Simulation summary

r2SCAN+U run on rhombohedral CsMnBr4 in #148 finished: maximum local magnetic moment = 4.01 Bohr magnetons, saturation magnetization = 0.22 T, energy of the lowest non-ferromagnetic order relative to the ferromagnetic state = 66 meV per magnetic atom
r2SCAN+rVV10 run on monoclinic BiMnSe2Br in #12 finished: maximum local magnetic moment = 4.42 Bohr magnetons, saturation magnetization = 0.00 T, energy of the lowest non-ferromagnetic order relative to the ferromagnetic state = -26.5 meV per magnetic atom
r2SCAN meta-GGA run on monoclinic Pd3O2(P2O7) in #12 (remark: the magnetic order is undecided) finished: maximum local magnetic moment = 0.22 Bohr magnetons, saturation magnetization = 0.00 T, Fermi-level spin polarization magnitude = 42 %, energy of the lowest non-ferromagnetic order relative to the ferromagnetic state = 3.3 meV per magnetic atom
r2SCAN+U run on Li5Fe2O8 in P2 finished: maximum local magnetic moment = 2.51 Bohr magnetons, saturation magnetization = 0.00 T, energy of the lowest non-ferromagnetic order relative to the ferromagnetic state = -18.8 meV per magnetic atom
r2SCANh run on triclinic Sr3N2(CN2)2 in #2 finished: maximum local magnetic moment = 0.31 Bohr magnetons, saturation magnetization = 0.00 T, energy of the lowest non-ferromagnetic order relative to the ferromagnetic state = -59 meV per magnetic atom
r2SCAN meta-GGA run on monoclinic CaPrMn2O6 in #11 (remark: 4f moments left out) finished: maximum local magnetic moment = 2.99 Bohr magnetons, saturation magnetization = 0.74 T, Fermi-level spin polarization magnitude = 100 %, energy of the lowest non-ferromagnetic order relative to the ferromagnetic state = 23 meV per magnetic atom; vs expt.: Pr0.5Ca0.5MnO3 (alloy, perovskite, Pnma): saturation moment per atom = 0.68 μB (single crystal, in a saturating field, 1.4 K, field-induced ferromagnetic phase above 25 T, extrapolated to zero field; ground state antiferromagnetic, pulsed-field induction magnetization)
r2SCAN meta-GGA run on orthorhombic sodium tetrafluoroferrate(III) (NaFeF4) in #36 finished: maximum local magnetic moment = 3.95 Bohr magnetons, saturation magnetization = 0.00 T, energy of the lowest non-ferromagnetic order relative to the ferromagnetic state = -132 meV per magnetic atom
r2SCAN+rVV10 run on MnCoSi in P-3m1 finished: maximum local magnetic moment = 3.08 Bohr magnetons, saturation magnetization = 0.72 T, Fermi-level spin polarization magnitude = 100 %, energy of the lowest non-ferromagnetic order relative to the ferromagnetic state = 25 meV per magnetic atom; vs expt.: MnCoSi (Pnma): ordered moment = 2.2 μB (for Mn, roughly, in the non-collinear state)
r2SCAN+rVV10 run on rhombohedral manganese antimony telluride (MnSb2Te4) in #166 finished: maximum local magnetic moment = 4.42 Bohr magnetons, saturation magnetization = 0.00 T, energy of the lowest non-ferromagnetic order relative to the ferromagnetic state = -5 meV per magnetic atom
r2SCAN+U run on triclinic FeV2O5 in #1 (remark: the magnetic order is undecided) finished: maximum local magnetic moment = 3.82 Bohr magnetons, saturation magnetization = 0.29 T, energy of the lowest non-ferromagnetic order relative to the ferromagnetic state = -30.8 meV per magnetic atom
r2SCAN meta-GGA run on trigonal EuB2O3F2 in #150 (remark: the magnetic order is undecided) finished: maximum local magnetic moment = 6.83 Bohr magnetons, saturation magnetization = 1.05 T, energy of the lowest non-ferromagnetic order relative to the ferromagnetic state = 0.0 meV per magnetic atom
r2SCAN+rVV10 run on Gd4SbSe3 in I4/mmm (remark: the magnetic order is undecided) finished: maximum local magnetic moment = 7.07 Bohr magnetons, saturation magnetization = 0.00 T, Fermi-level spin polarization magnitude = 0.0 %, energy of the lowest non-ferromagnetic order relative to the ferromagnetic state = -38 meV per magnetic atom
r2SCAN+rVV10 run on orthorhombic CuFeGeO4 in #74 (remark: the magnetic order is undecided) finished: maximum local magnetic moment = 3.66 Bohr magnetons, saturation magnetization = 0.80 T, Fermi-level spin polarization magnitude = 100 %, energy of the lowest non-ferromagnetic order relative to the ferromagnetic state = 1 meV per magnetic atom
r2SCAN+U run on triclinic NiMn2SbO6 in #1 finished: maximum local magnetic moment = 4.08 Bohr magnetons, saturation magnetization = 0.75 T, energy of the lowest non-ferromagnetic order relative to the ferromagnetic state = -21 meV per magnetic atom
r2SCAN meta-GGA run on BaCrO2 in Cmcm finished: maximum local magnetic moment = 2.80 Bohr magnetons, saturation magnetization = 0.00 T, energy of the lowest non-ferromagnetic order relative to the ferromagnetic state = -157 meV per magnetic atom
r2SCAN+U run on monoclinic Ba2VO4 in #14 (remark: the magnetic order is undecided) finished: maximum local magnetic moment = 0.69 Bohr magnetons, saturation magnetization = 0.00 T, energy of the lowest non-ferromagnetic order relative to the ferromagnetic state = 0.0 meV per magnetic atom
r2SCAN meta-GGA run on monoclinic Ba4CuRuO8 in #12 finished: maximum local magnetic moment = 1.45 Bohr magnetons, saturation magnetization = 0.00 T, Fermi-level spin polarization magnitude = 0.0 %, energy of the lowest non-ferromagnetic order relative to the ferromagnetic state = -63 meV per magnetic atom
r2SCAN+U run on orthorhombic BaNi3O6 in #63 finished: maximum local magnetic moment = 1.66 Bohr magnetons, saturation magnetization = 0.00 T, energy of the lowest non-ferromagnetic order relative to the ferromagnetic state = -4 meV per magnetic atom
r2SCAN+rVV10 run on tetragonal MnGaGe in #129 finished: maximum local magnetic moment = 3.19 Bohr magnetons, saturation magnetization = 0.00 T, Fermi-level spin polarization magnitude = 0.0 %, energy of the lowest non-ferromagnetic order relative to the ferromagnetic state = -15 meV per magnetic atom; vs expt.: ordered moment = 1.66 μB (Cu2Sb type, for Mn, M(I) site), saturation magnetisation = 0.417 T (293 K)
r2SCAN+rVV10 run on hexagonal Mn(OH)Cl in #186 finished: maximum local magnetic moment = 4.18 Bohr magnetons, saturation magnetization = 0.00 T, energy of the lowest non-ferromagnetic order relative to the ferromagnetic state = -14 meV per magnetic atom
r2SCAN meta-GGA run on MnFeCo4Ge2 in P4/mmm finished: maximum local magnetic moment = 3.31 Bohr magnetons, saturation magnetization = 1.39 T, Fermi-level spin polarization magnitude = 100 %, energy of the lowest non-ferromagnetic order relative to the ferromagnetic state = 136 meV per magnetic atom
r2SCAN meta-GGA run on cubic VFe2Os in #216 finished: maximum local magnetic moment = 2.98 Bohr magnetons, saturation magnetization = 1.16 T, Fermi-level spin polarization magnitude = 28 %, energy of the lowest non-ferromagnetic order relative to the ferromagnetic state = 71.8 meV per magnetic atom
r2SCAN+rVV10 run on hexagonal BaCrO3 in #194 (remark: the magnetic order is undecided) finished: maximum local magnetic moment = 1.66 Bohr magnetons
r2SCAN meta-GGA run on InCr3V2S8 in Cm (remark: the magnetic order is undecided) finished: maximum local magnetic moment = 2.75 Bohr magnetons, saturation magnetization = 0.32 T, Fermi-level spin polarization magnitude = 100 %
r2SCAN meta-GGA run on monoclinic nickel(II) metavanadate (NiV2O6) in #14 finished: maximum local magnetic moment = 1.55 Bohr magnetons, saturation magnetization = 0.00 T, energy of the lowest non-ferromagnetic order relative to the ferromagnetic state = -2 meV per magnetic atom
r2SCAN+U run on rhombohedral NiMn3Fe4O12 in #155 finished: maximum local magnetic moment = 3.92 Bohr magnetons, saturation magnetization = 0.00 T, energy of the lowest non-ferromagnetic order relative to the ferromagnetic state = -113 meV per magnetic atom
r2SCAN+U run on RbK2CrF6 in Fm-3m finished: maximum local magnetic moment = 2.40 Bohr magnetons, saturation magnetization = 0.19 T, energy of the lowest non-ferromagnetic order relative to the ferromagnetic state = 0.0 meV per magnetic atom
r2SCAN meta-GGA run on VRh2Al2 in P4mm finished: maximum local magnetic moment = 1.57 Bohr magnetons, saturation magnetization = 0.00 T, Fermi-level spin polarization magnitude = 0.0 %
HSE06 hybrid DFT run on tetragonal LiMnAs in #129 finished: maximum local magnetic moment = 4.30 Bohr magnetons, saturation magnetization = 0.00 T, energy of the lowest non-ferromagnetic order relative to the ferromagnetic state = -297 meV per magnetic atom; vs expt.: ordered moment = 3.72 μB (for Mn, at 1.6 K, by neutron diffraction, on a powder)
r2SCAN meta-GGA run on monoclinic K2HgCoF6 in #12 finished: maximum local magnetic moment = 2.58 Bohr magnetons, saturation magnetization = 0.00 T
r2SCAN meta-GGA run on Sr2RuTcO6 in P21/c finished: maximum local magnetic moment = 1.45 Bohr magnetons, saturation magnetization = 0.00 T, Fermi-level spin polarization magnitude = 0.0 %, energy of the lowest non-ferromagnetic order relative to the ferromagnetic state = -101 meV per magnetic atom
r2SCAN meta-GGA run on tetragonal GdPd6Ag in #123 (remark: the magnetic order is undecided) finished: maximum local magnetic moment = 7.00 Bohr magnetons, saturation magnetization = 0.62 T, Fermi-level spin polarization magnitude = 8 %, energy of the lowest non-ferromagnetic order relative to the ferromagnetic state = 2 meV per magnetic atom